{"formula": "SrO6Cl2", "sg": "Fdd2, no. 43", "case": "S on the Cl site (S_{Cl}), 1 in 8", "xc": "mBEEF", "remark": "doubtful: it includes the strain energy of another functional's geometry", "energy of substitution [eV]": -4.03}
{"formula": "Zr2Nb2C3", "sg": "C2/m", "case": "(001) surface, 16.0 Å film", "xc": "r²SCAN", "work function Φ [eV]": 3.59}
{"formula": "rock-salt thorium mononitride (001)", "sg": "Fm-3m, no. 225", "case": "12.8 Å film", "xc": "HISS", "remark": "doubtful: it includes the strain energy of another functional's geometry", "E_surf [J m-2]": 1.33}
{"formula": "Ni4Au3 (001)", "sg": "I4/mmm, no. 139", "case": "12.1 Å film", "xc": "PBEsol+DMFT", "maximum long-time d-shell magnetic moment in the paramagnetic phase [μB]": 0.447, "max. instantaneous d moment [μB]": 1.031, "quasiparticle mass renormalization": 2.827}
{"formula": "RbCrSe2", "sg": "R-3m, no. 166", "xc": "HSE", "magnetization M [μ_B/atom]": 0.75}
{"formula": "BaRu2O6", "sg": "P-31m, no. 162", "xc": "mTASK", "remark": "doubtful: the average over energy may be far from the value at the Fermi level itself, and can even change the other way", "electronic density of states near the Fermi level (within about 0.4 eV) [states/eV per atom]": 0.533}
{"formula": "9R-barium ruthenate", "sg": "R-3m, no. 166", "xc": "r2SCAN+SOC", "electronic density of states near the Fermi level (within about 0.4 eV) [states/eV per atom]": 0.580}
{"formula": "Sc3Pt3CuGe2 (10-10)", "sg": "P-62m, no. 189", "case": "17.0 Å film", "xc": "r²SCAN", "calculated energy gap [eV]": 0.00}
{"formula": "CsKSb3", "sg": "Fmmm, no. 69", "xc": "OFR2", "calculated E_LUMO − E_HOMO [eV]": 0.052}
{"formula": "Ti3Sn (100)", "sg": "I4/mmm, no. 139", "case": "6.0 Å film", "xc": "HSE", "work function Φ [eV]": 4.13}
{"formula": "TiCr2", "sg": "Fd-3m", "case": "Sb substituting for Ti, 1 in 8", "xc": "LDA", "remark": "doubtful: it includes the strain energy of another functional's geometry", "energy of substitution [eV]": 0.55}
{"formula": "Ru6ZnSi5", "sg": "C2/m, no. 12", "xc": "r2SCAN+SOC", "electronic density of states near the Fermi level (within about 0.4 eV) [states/eV per atom]": 0.285}
{"formula": "Nb4Ru5Ir (001)", "sg": "P-1, no. 2", "case": "12.2 Å film", "xc": "PET-OMAD-S (machine-learned potential)", "E_surf [J m-2]": 2.65}
{"formula": "iron monoaluminide (001)", "sg": "Imma, no. 74", "case": "12.3 Å film", "xc": "r²SCAN", "electronic density of states near the Fermi level (within about 0.2 eV) [states/eV per atom]": 0.511, "spin polarization ratio near the Fermi energy [%]": -32.93, "largest local magnetic moment (spin contribution) [μB]": 2.765}
{"formula": "Bi2Si2O7", "sg": "C2/m", "case": "(110) surface, 11.1 Å film", "xc": "GGA-PBEsol", "conduction band minimum below the vacuum level [eV]": 3.40}
{"formula": "SrBi2O6", "sg": "P-31m, no. 162", "case": "P on the O site (P_{O}), 1 in 18", "xc": "r2SCAN+D3(BJ)", "energy of substitution [eV]": 2.07}
{"formula": "La3Rh9B2Ge", "sg": "P-3m1, no. 164", "xc": "SCAN", "remark": "doubtful: it includes the strain energy of another functional's geometry", "E_f [eV atom⁻¹]": -0.70}
{"formula": "calcium peroxide (001)", "sg": "Immm, no. 71", "case": "9.1 Å film", "xc": "SCAN+rVV10", "conduction band minimum below the vacuum level [eV]": 1.58}
{"formula": "double perovskite La2MnNiO6", "sg": "P21/c, no. 14", "experiment": "band gap = 1.4 eV", "xc": "PBEsol+U", "calculated energy gap [eV]": 1.74}
{"formula": "Sc3Se2S", "sg": "Immm, no. 71", "xc": "GGA-PBEsol", "K_0 [GPa]": 94}
{"formula": "Co2GaAl (110)", "sg": "Fm-3m, no. 225", "case": "10.0 Å film", "xc": "GGA-PBEsol", "electronic density of states near the Fermi level (within about 0.2 eV) [states/eV per atom]": 0.630}
{"formula": "CdAl4Sb4S", "sg": "R3m, no. 160", "xc": "SevenNet-0 (machine-learned potential)", "remark": "without LO-TO splitting", "highest-frequency Γ mode without LO–TO splitting [cm^-1]": 404}
{"formula": "Pb6Sn2Te3SSe4", "sg": "Cm, no. 8", "xc": "SevenNet-0 (machine-learned potential)", "volume [Å3/atom]": 31.1}
{"formula": "Ba2Ca4Bi3F2", "sg": "I4/mmm, no. 139", "case": "neutral interstitial H (H_{i}), 33-atom cell, from the pure elements", "xc": "vdW-DF3-opt1", "remark": "doubtful: it includes the strain energy of another functional's geometry", "ΔE_f [eV]": -1.07}
{"formula": "TaW3Se8", "sg": "Imm2, no. 44", "case": "neutral Ta-on-W antisite defect (Ta_{W}) (site 2 of 2), 24-atom cell, from the pure elements", "xc": "MACE-MPA-0 (machine-learned potential)", "remark": "doubtful: it includes the strain energy of another functional's geometry", "ΔE_f [eV]": -0.71}
{"formula": "KCuTe (11-20)", "sg": "P-6m2, no. 187", "case": "11.0 Å film", "xc": "HSE", "mean NN distance [Å]": 2.784, "distance between the top and bottom atomic planes of the slab [Å]": 9.258, "shortest interatomic distance [Å]": 2.430}
{"formula": "Sn3CuAg2", "sg": "R-3c", "xc": "r²SCAN", "E_f [eV atom⁻¹]": 0.10}
{"formula": "Cd5OS4", "sg": "I-4m2, no. 119", "case": "Te on the S site (Te_{S}) (site 2 of 2), 1 in 12", "xc": "SOGGA", "remark": "doubtful: it includes the strain energy of another functional's geometry", "energy of substitution [eV]": 0.84}
{"formula": "monoclinic ferric arsenate", "case": "Co on the Fe site (Co_{Fe}), 1 in 8", "xc": "HSE", "remark": "not the ground state; doubtful: it includes the strain energy of another functional's geometry", "energy of substitution [eV]": 1.44}
{"formula": "Ni7GaP2 (100)", "sg": "I4/mmm, no. 139", "case": "7.2 Å film", "xc": "r2SCAN+rVV10", "electronic density of states near the Fermi level (within about 0.2 eV) [states/eV per atom]": 0.603}
{"formula": "ZrNb2Te6", "sg": "C2/m, no. 12", "case": "ultrathin sheet, 1 layer", "xc": "r2SCAN+D3(BJ)", "remark": "doubtful: the cells may differ in a second way, such as a distortion that only some of them made, so their differences needn't come from the stated change", "E_f [eV atom⁻¹]": -0.56}
{"formula": "CaAu7", "sg": "Fm-3m, no. 225", "case": "neutral vacancy on the Au sublattice (V_{Au}) (next to 12 Au), 32-atom cell, Au-rich", "xc": "MS-B86bl", "remark": "doubtful: it includes the strain energy of another functional's geometry", "ΔE_f [eV]": 0.77}